DFT results

## hexagonal NiSe (P63/mmc, #194)
DFT-PBEsol results
V/N: 15 Å³ per atom
observed: volume = 15.51 Å³/atom (diffraction)

## chalcopyrite AgAlTe2
SevenNet-l3i5+D3(BJ) (machine-learned potential) results
V/N: 30 Å³ per atom
observed: volume = 29.31 Å³/atom (diffraction)

## antifluorite Rb2S (Fm-3m), at 6 GPa
DFT-PBE results
V/N: 32 Å³ per atom
observed: Rb2S (Fm-3m) at ambient pressure: volume = 37.31 Å³/atom (diffraction)

## Ga2AlP2Sb (Cm, #8)
DFT-PBE results
V/N: 24 Å³ per atom

## NaHgAsS3 (Cc, #9)
DFT-PBE results
V/N: 25 Å³ per atom

## La2Si2O7 (Fd-3m, #227)
DFT-PBEsol results
V/N: 11 Å³ per atom
observed: La2Si2O7 (P-1): volume = 13.17 Å³/atom (diffraction)

## LaCo2B2 (I4/mmm, #139)
DFT-PBE results
V/N: 13 Å³ per atom

## Rb2VCS (P-6m2, #187)
PET-OMat-S (machine-learned potential) results
V/N: 25 Å³ per atom